DFT results

B-site ordered inverse spinel nickel ferrite in P4_122, temperature: 300
functional: Boltzmann equation in the hybrid HSE06
remark: without scattering by spins
directionally averaged HSE06 κL at room temperature: 25.1 W/m·K
LTC in the most thermally resistive direction at room temperature from the phonon Boltzmann equation at the HSE06 level: 24.50 W/m·K
κL,max/κL,min at room temperature (HSE06, BTE): 1.07
observed: NiFe2O4 (inverse spinel, Fd-3m): thermal conductivity 3.8 W/(m K) (298 K, approximate value)

Na3Cu2FeO6 in C2/m, temperature: 300
functional: Boltzmann equation in the hybrid HSE06
remark: without scattering by spins
directionally averaged HSE06 κL at room temperature: 4.41 W/m·K
LTC in the most thermally resistive direction at room temperature from the phonon Boltzmann equation at the HSE06 level: 2.77 W/m·K
κL,max/κL,min at room temperature (HSE06, BTE): 2.43

zinc-blende InP in F-43m, temperature: 300
functional: Boltzmann equation in the hybrid HSE06
directionally averaged HSE06 κL at room temperature: 81.64 W/m·K
LTC in the most thermally resistive direction at room temperature from the phonon Boltzmann equation at the HSE06 level: 81.64 W/m·K
κL,max/κL,min at room temperature (HSE06, BTE): 1.00
mode-averaged phonon linewidth normalized by frequency at room temperature with the HSE06 hybrid functional: 0.3 %
coherence fraction κC/κL at room temperature (HSE06, BTE): 0.52 %
observed: thermal conductivity 68 W/(m K) (300 K, handbook value)

Y5CuS4 in I4/m, temperature: 300
functional: Boltzmann equation in the hybrid HSE06
remark: without scattering by electrons; metallic, and in good metals electrons carry most of the heat; the lattice part leaves out scattering by electrons, so may be too high
directionally averaged HSE06 κL at room temperature: 22.91 W/m·K
LTC in the most thermally resistive direction at room temperature from the phonon Boltzmann equation at the HSE06 level: 21.92 W/m·K
κL,max/κL,min at room temperature (HSE06, BTE): 1.14

AgCd2InS4 in Pmn2_1, temperature: 300
functional: Boltzmann equation in the hybrid HSE06
directionally averaged HSE06 κL at room temperature: 3.45 W/m·K
LTC in the most thermally resistive direction at room temperature from the phonon Boltzmann equation at the HSE06 level: 3.34 W/m·K
κL,max/κL,min at room temperature (HSE06, BTE): 1.08
average phonon linewidth-to-frequency ratio at room temperature from the Boltzmann transport equation with HSE06: 1.78 %
coherence fraction κC/κL at room temperature (HSE06, BTE): 3.22 %

CuMnTeO6 in Pc, temperature: 300
functional: Boltzmann equation in the hybrid HSE06
remark: without scattering by spins
directionally averaged HSE06 κL at room temperature: 12.96 W/m·K
LTC in the most thermally resistive direction at room temperature from the phonon Boltzmann equation at the HSE06 level: 10.70 W/m·K
κL,max/κL,min at room temperature (HSE06, BTE): 1.50

Ca2BiMnO6 in P21/c, temperature: 300
functional: Boltzmann equation in the hybrid HSE06
remark: without scattering by spins
directionally averaged HSE06 κL at room temperature: 2.15 W/m·K
LTC in the most thermally resistive direction at room temperature from the phonon Boltzmann equation at the HSE06 level: 1.99 W/m·K
κL,max/κL,min at room temperature (HSE06, BTE): 1.13